Computed values

At the HSE06 level, monoclinic Ta36CaBa5O96 (space group No. 5) shows a theoretical energy gap of 3.8 eV.
According to HSE06, AsSe2 (space group C2) has a theoretical energy gap of 2.0 eV.
According to r²SCAN0, triclinic Hf7PdBaO16 (space group No. 1) has a theoretical energy gap of 4.0 eV.
At the HSE06 level, orthorhombic AlZnON (space group No. 33) shows a theoretical energy gap of 3.6 eV.
According to r2SCAN, tetragonal PbCa2Ge2 (space group No. 127) has a theoretical energy gap of 0.0 eV.
At the G0W0 with spin-orbit coupling level, rhombohedral ordered Mg0.5Cd0.5O (space group No. 166) shows a theoretical energy gap of 3.4 eV.
At the HSE06 level, hexagonal Al5C3N (space group No. 194) shows a theoretical energy gap of 2.3 eV. As measured, Al5C3N (alloy, P63/mmc) has a band gap of 2.2 eV.
At the HSE06 level, rhombohedral PbSrS2 (space group No. 166) shows a theoretical energy gap of 2.5 eV.
According to HSE06, cubic RhTe2 (space group No. 205) has a theoretical energy gap of 0.0 eV. Experimentally, it has a band gap of 0 eV (pyrite type, a metal, no gap).
According to HSE06 with spin-orbit coupling, tetragonal ordered CdTe0.5Se0.25S0.25 (space group No. 121) has a theoretical energy gap of 1.1 eV.
At the DD-RSH-CAM with spin-orbit coupling level, Zn5Se4S (space group R3m) shows a theoretical energy gap of 2.9 eV. In the lab, ZnS0.2Se0.8 (P63mc) shows a band gap of 2.84 eV (nanostructure, UV-vis absorption edge).
At the HSE06 level, tetragonal HfBa2S4 (space group No. 139) shows a theoretical energy gap of 1.6 eV.
According to HSE06, ZrMo2O8 (space group Pmn21) has a theoretical energy gap of 4.9 eV.
At the r²SCAN+rVV10 level, BiInO2 (space group P63/mmc) shows a theoretical energy gap of 0.0 eV.
At the r2SCAN level, tetragonal In3AgP2Te2 (space group No. 115) shows a theoretical energy gap of 0.3 eV.
According to an optimally tuned hybrid, white P (space group No. 2) has a theoretical energy gap of 4.6 eV. When it is measured, the band gap is 1.9 eV (fibrous red phosphorus).
At the GW (G0W0 from r²SCAN) level, alpha-La2S3 (start: r²SCAN) shows a theoretical energy gap of 2.1 eV. Measurements on La2S3 (phase not stated) find a band gap of 2.8 eV.
At the HSE06 level, K2SnBr6 (space group P21/c) shows a theoretical energy gap of 2.9 eV.
At the DD-r²SCANH with spin-orbit coupling level, monoclinic Sn3SrSe4 (space group No. 6) shows a theoretical energy gap of 0.9 eV.
According to HSE06, monoclinic CuP2 (space group No. 14) has a theoretical energy gap of 1.5 eV. Experiment gives it a band gap of 1.55 eV (optical absorption edge at room temperature).
At the r²SCAN+rVV10 level, cubic Cd32AsTe31 (space group No. 215) (no spin) shows a theoretical energy gap of 0.0 eV.
According to HSE06, monoclinic ordered CuAlTe0.5Se1.5 (space group No. 5) has a theoretical energy gap of 2.1 eV.
According to HSE06, monoclinic GdK3I6 (space group No. 5) has a theoretical energy gap of 4.2 eV.
According to an optimally tuned hybrid with spin-orbit coupling, SrO2 (space group I4/mmm) has a theoretical energy gap of 6.4 eV.
At the HSE06 level, monoclinic ordered Ba0.25Sr0.75SnO3 (space group No. 6) shows a theoretical energy gap of 3.4 eV.
According to HSEsol, double perovskite Ca3TeO6 has a theoretical energy gap of 5.7 eV.
At the r2SCAN level, monoclinic ordered AgInTe1.5S0.5 (space group No. 5) shows a theoretical energy gap of 0.6 eV.
At the r²SCAN+rVV10 level, rhombohedral Lu2AsTe (space group No. 166) shows a theoretical energy gap of 0.0 eV.
At the HSE06 level, triclinic Mn4CdSr7Sb4O24 (space group No. 1) shows a theoretical energy gap of 2.3 eV.
According to HSE06, orthorhombic Fr3As2Cl9 (space group No. 62) has a theoretical energy gap of 3.3 eV.
At the DD-r²SCANH with spin-orbit coupling level, FeSi-type RuSi shows a theoretical energy gap of 0.3 eV. In the lab, it shows a band gap of 0.31 eV (activated resistivity).
According to r2SCAN, cubic ZnNi3C (space group No. 221) has a theoretical energy gap of 0.0 eV.